Task: estimate the r²SCAN result for PtZnIn [F-43m, no. 216].
Answer: density of states within about 0.2 eV of the Fermi level 0.382 states/eV per atom and mean Fermi velocity 10.67 10⁵ m/s

Task: estimate the HSE12 result for the (111) surface of V [Im-3m] (12.0 Å film).
Answer: density of states within about 0.2 eV of the Fermi level 0.905 states/eV per atom

Q: What does MACE-MPA-0 (machine-learned potential) give for Cs3AuO [P6_3/mmc, no. 194]?
A: The volume is 39 Å³ per atom.
As measured, Cs3AuO (P63/mmc) has a volume of 37.49 Å³/atom (diffraction).

Task: estimate the GGA-PBEsol result for a (10-10) slab of Mg3Y3CuGe2 [P-62m, no. 189] (slab thickness = 18.6 Å).
Answer: calculated band gap 0.0 eV

Q: What does BEEF-vdW give for Ba2Au3Zn4Ge [P-4m2, no. 115] (remark: doubtful: it includes the strain energy of another functional's geometry)?
A: The energy of formation is -0.5 eV per atom.

Task: estimate the GGA-PBEsol result for an indium dopant on a silicon site (InSi) in CaRhSi [P4/nmm, no. 129] (on 1 of 8 sublattice sites).
Answer: substitution energy 1.1 eV

Task: estimate the r2SCAN+rVV10 result for a (11-20) slab of KZn4P3 [R-3m, no. 166] (slab thickness = 6.0 Å).
Answer: calculated band gap 0.8 eV

Task: estimate the r2SCAN+D4 result for a (100) slab of CdZn2SSe2 [I-4m2, no. 119] (slab thickness = 6.0 Å).
Answer: surface energy 0.5 J/m²

Task: estimate the HSE result for YNi4SnAl2 [C2/m, no. 12].
Answer: volume 15 Å³ per atom

Task: estimate the AM05 result for a (010) slab of SrCa3Zn [Cm, no. 8] (slab thickness = 8.2 Å).
Answer: density of states within about 0.2 eV of the Fermi level 0.966 states/eV per atom

Q: What does PET-OMat-S (machine-learned potential) give for TiV3In2 [Amm2, no. 38]?
A: The transverse speed of sound in a polycrystal is 2.917 km/s and the elastic Debye temperature is 377.1 K.

Task: estimate the GGA-PBEsol result for a neutral vacancy on the phosphorus sublattice (VP) (site 3 of 3) in ordered Ga0.5Al0.5P0.75As0.25 [Pm, no. 6] (calculated in a cell of 32 atoms) (remark: doubtful).
Answer: net spin moment of the cell 0.333 μB and largest spin moment on one atom 0.055 μB

Task: estimate the TM result for NiBiSe [P213] (remark: doubtful: it includes the strain energy of another functional's geometry).
Answer: energy of formation -0.3 eV per atom

Q: What does PET-OMAD-S+D3(BJ) (machine-learned potential) give for Ti2PdS6 [P-1, no. 2]?
A: The shear modulus (Hill average) is 34.13 GPa, the Young's modulus (Hill average) is 85.09 GPa and the Poisson's ratio (Hill average) is 0.247.

Task: estimate the r²SCAN result for the (110) surface of Ca4AuZn [P4/mmm] (10.3 Å film).
Answer: work function 2.9 eV

Task: estimate the GGA-PBEsol result for a slab model of the (110) surface of La2AgCu (approx. thickness 8 Å, Mg instead of the outermost Ag).
Answer: mean distance to the nearest neighbour 3.049 Å, height between the outermost atoms 5.776 Å and distance from a replaced site to the nearest atom of the rest of the film 3.333 Å